Computed values

HfSSe (No. 156), at 0.5 GPa | GW (G0W0@PBE) | calculated lowest direct band-gap energy E_dir 2.376 eV
tungsten molybdenum oxide WMo₃O₁₂ (No. 6), +1.2% [100] uniaxial strain | HSE06@PBE | calculated lowest direct band-gap energy E_dir 4.126 eV
nickel phosphorus triselenide (No. 146) | HSE06 | calculated lowest direct band-gap energy E_dir 2.493 eV | maximum site-projected spin moment 1.444 μB [measured: NiPSe3 (C2/m): optical gap 1.2 eV]
Bi₃SbSe₃Te₃ (No. 160), under +4.5% shear between [112̄0] and [11̄00] | HSE03 | calculated lowest direct band-gap energy E_dir 0.286 eV
LiCd₅O₃F₅ (No. 160) | PBE | calculated lowest direct band-gap energy E_dir 0.945 eV
scandium indium nitride Sc₅InN₆ (No. 10) | PBEsol0 | calculated lowest direct band-gap energy E_dir 2.211 eV
cristobalite-type boron arsenate, (001)-plane biaxial strain: -1.5% | HSE06@PBE | calculated lowest direct band-gap energy E_dir 6.720 eV
LuScSi₂O₇ (No. 5) | PBEsol | calculated lowest direct band-gap energy E_dir 4.853 eV
hafnium(IV) oxide (No. 137), -3.6% biaxial strain in (001), no Poisson relaxation | HSE06@PBE | calculated lowest direct band-gap energy E_dir 6.569 eV [measured: unstrained HfO2 (phase not stated): smallest direct gap 5.9 eV]
HfTi₂SiO₈ (No. 47), at 5 GPa | PBEsol | calculated lowest direct band-gap energy E_dir 1.315 eV
Sc₂SeTe₂ (No. 187), +2% biaxial strain in (0001), no Poisson relaxation | RPBE (remark: doubtful: the gap is so narrow that the bands may be crossed or inverted) | calculated lowest direct band-gap energy E_dir 0.718 eV
zinc-blende tin monocarbide | LDA | calculated lowest direct band-gap energy E_dir 0.819 eV
h-boron nitride (No. 194), +1.2% [11̄00] uniaxial strain | HSE06@PBE | calculated lowest direct band-gap energy E_dir 4.793 eV [measured: BN (hexagonal layered, P63/mmc): smallest direct gap 6.36 eV (film, 300 K, photocurrent excitation spectroscopy)]
W2S3Se (P3m1), +1% biaxial strain in the (0001) plane, other dimensions held | rSCAN | calculated lowest direct band-gap energy E_dir 1.391 eV
dirubidium trisulfide (No. 36) | PBE | calculated lowest direct band-gap energy E_dir 1.376 eV
cubic magnesium fluorozirconate, at 10 GPa | HSE06@PBE | calculated lowest direct band-gap energy E_dir 9.854 eV
HgAs₂O₆ (No. 162) | HSE06@PBE | calculated lowest direct band-gap energy E_dir 3.257 eV
lithium hafnium tungsten oxide Li₂HfWO₆ (No. 5), -1.6% [001] uniaxial strain | PBE | calculated lowest direct band-gap energy E_dir 3.466 eV
tantalum niobium nitride TaNbN₂ (No. 44) | PBEsol | calculated lowest direct band-gap energy E_dir 0.636 eV
barium tin sulfide BaSnS₃ (No. 194) | HSE06@PBE | calculated lowest direct band-gap energy E_dir 1.386 eV
hafnium zirconate (No. 115), (110)-plane biaxial strain: +0.5% | GW (G0W0@PBE) | calculated lowest direct band-gap energy E_dir 5.881 eV
hafnium(IV) silicate (No. 150) | PBE0 | calculated lowest direct band-gap energy E_dir 6.966 eV
strontium hafnium zirconium oxide Sr₂HfZrO₆ (No. 25), at 3 GPa | PBEsol | calculated lowest direct band-gap energy E_dir 3.767 eV
ZB indium monophosphide, (001)-plane biaxial strain: +1% | PBE | calculated lowest direct band-gap energy E_dir 0.328 eV [measured: unstrained InP (F-43m): band gap 1.35 eV (300 K)]
tungsten molybdenum oxide WMoO₆ (No. 99) | HSE06@PBE | calculated lowest direct band-gap energy E_dir 1.819 eV
TaPO₅ (No. 15) | r²SCAN | calculated lowest direct band-gap energy E_dir 4.141 eV
Y₂TaAsO₈ (No. 8), (100)-plane biaxial strain: -3% | PBE | calculated lowest direct band-gap energy E_dir 3.266 eV
magnesium zinc oxide MgZnO₂ (No. 156) | r2SCAN+D3(BJ) | calculated lowest direct band-gap energy E_dir 2.306 eV [measured: MgZnO2 (alloy, P63mc): band gap 4.5 eV (film)]
rutile-type zirconium(IV) oxide | HSE06@PBE | calculated lowest direct band-gap energy E_dir 5.625 eV [measured: ZrO2 (monoclinic, P21/c): smallest direct gap 5.3 eV (electron energy loss spectroscopy)]
Cs2NaAuCl6 (I4/mmm), -1.2% biaxial strain in the (110) plane | PBEsol | calculated lowest direct band-gap energy E_dir 0.963 eV
gallium aluminum antimonide GaAlSb₂ (No. 8), +3.6% [100] uniaxial strain | HSE06@PBE | calculated lowest direct band-gap energy E_dir 1.025 eV
SnGeHfSiO8 (Imm2) | HSE06 | calculated lowest direct band-gap energy E_dir 3.799 eV